With r2SCAN meta-GGA, we obtain for wurtzite BN (uniaxial strain ∥ [0001]: +1%) a volume of 6.0 A^3/atom. Experimentally, unstrained BN (F-43m) has a volume of 5.91 Å³/atom (diffraction). With DFT (PBE), we obtain for B4 ZnO a volume of 12.4 A^3/atom. As measured, it has a volume of 11.90 Å³/atom (293 K, diffraction). Calculations on TiZr2O6 (No. 139) with DFT (PBEsol) yield a volume of 10.3 A^3/atom. Calculations on fluorite-type MgF2 with r2SCAN meta-GGA yield a volume of 9.9 A^3/atom. In the lab, MgF2 (P42/mnm) shows a volume of 10.87 Å³/atom (diffraction). With r2SCAN meta-GGA, we obtain for GeSi3O8 (No. 143) ((0001) plane strained biaxially by -1%) a volume of 15.9 A^3/atom. Calculations on Nb2Si3C5 (R3m) (at 6 GPa) with DFT (PBEsol) yield a volume of 11.4 A^3/atom. With DFT (PBE), we obtain for In (No. 225) a volume of 27.3 A^3/atom. When In (I4/mmm) is measured, the volume is 26.14 Å³/atom (diffraction). Calculations on Cu3CS (No. 47) with PET-OMAD-S (machine-learned potential) yield a volume of 12.2 A^3/atom. Calculations on PrCoMnSi2 (No. 119) with SevenNet-0 (machine-learned potential) yield a volume of 16.3 A^3/atom. Calculations on Ta5WC6 (No. 12) with optB88-vdW yield a volume of 11.1 A^3/atom. Calculations on ZrWTe8 (No. 89) with DFT (PBE) yield a volume of 31.3 A^3/atom. With GFN1-xTB (tight binding), we obtain for Ge4SnC3 (No. 156) ((0001) plane strained biaxially by +1%) a volume of 16.2 A^3/atom. With DFT (PBE), we obtain for Si3N2P2 (No. 6) a volume of 13.7 A^3/atom. Calculations on Mn6GaSn (No. 187) (uniaxial strain ∥ [0001]: -1.6%) with MACE-MPA-0 (machine-learned potential) yield a volume of 13.1 A^3/atom. Calculations on ZrSi3O8 (No. 65) with DFT-LDA yield a volume of 8.8 A^3/atom. Calculations on In4PAs2Sb (No. 38) (uniaxial strain ∥ [010]: -0.8%) with r2SCAN meta-GGA yield a volume of 29.3 A^3/atom.